## orthorhombic Sc2O3 (Immm)
r²SCAN results
atomic volume: 12.5 Å^3/atom
observed: Sc2O3 (Ia-3): volume = 11.92 Å³/atom (diffraction)

## cubic GaAs
WC results
remark: doubtful: it includes the strain energy of another functional's geometry
E_f: -0.31 eV atom⁻¹
observed: formation enthalpy = -71 kJ/mol (298 K)

## SrSiAs2 (I-42d)
PET-OMat-S (machine-learned potential) results
atomic volume: 26.0 Å^3/atom

## LaEu3Fe4C4 (I4mm)
PBEsol results
remark: without LO-TO splitting
ω_max(Γ): 586 1/cm

## Rb2Li2GeO4 (C2/m)
MACE-MPA-0 (machine-learned potential) results
bulk modulus K: 62 GPa

## trigonal NaRbTeSe (P3m1)
r²SCAN results
electron effective mass: 0.22 m_0

## hexagonal CsY2TlSe4 (P-6m2), +1% uniaxial strain parallel to [0001]
r²SCAN results
lowest Γ-point phonon frequency excluding acoustic modes (imaginary reported as negative): 34.25 1/cm
mean clamped-ion dielectric constant: 5.913
n_avg (long-wavelength limit, mean over directions): 2.432
double refraction (n_e − n_o): -0.068

## rhombohedral Sb3Se2 (R-3m), lattice parameters set to Sb3Te2 values
r²SCAN results
remark: doubtful: a control may not isolate what it is meant to, or may not be quite as described; without LO-TO splitting
ω_max(Γ): 184 1/cm

## NiZrF6 (Fm-3m), +1.5% biaxial strain in the (001) plane
r²SCAN results
lowest Γ-point phonon frequency excluding acoustic modes (imaginary reported as negative): 34.30 1/cm

## monoclinic Cu2AlGaI8 (C2)
PBEsol results
direction-averaged hole mass m_h (harmonic mean): 0.916 m_0
modulus of rigidity (Hill average): 7.17 GPa
isotropic Young's modulus in the Voigt–Reuss–Hill (VRH) scheme: 17.08 GPa
highest Gamma-point phonon wavenumber of the calculated cell: 329.1 1/cm
E_mix (ref. CuGaI4 and CuAlI4, both I-4): -0.016 meV/atom
VRH Poisson's ratio: 0.190

## L21 MnFe2Ga (Fm-3m)
HSE06 results
remark: not the ground state
electronic density of states near the Fermi level (within about 0.2 eV): 0.612 states/eV per atom
spin polarisation near the Fermi level: -64.69 %
highest spin moment of any atom: 4.045 μB

## hexagonal SrAuP (P6_3/mmc)
N12 results
calculated energy gap: 0.00 eV